First-principles data

crystal & space group & case & theory & theoretical smallest direct gap [eV] & measured \\
\hline
ordered K0.5Na0.5Cl & P-3m1, No. 164 & - & PBE0 & 6.997 & - \\
ordered Sn0.5Ge0.5Se0.5S1.5 & P1, No. 1 & -0.5% strain applied along the [001] axis & r2SCANh & 2.812 & - \\
ordered Ba0.5Sr0.5TiO3 & P4mm, No. 99 & - & PBE & 2.418 & Ba0.5Sr0.5TiO3 (alloy, Pm-3m): smallest direct gap = 3.96 eV (film, optical transmittance) \\
Sn2SiS4 & P2_1/c, No. 14 & - & r2SCAN & 2.181 & band gap = 2.0 eV (monoclinic) \\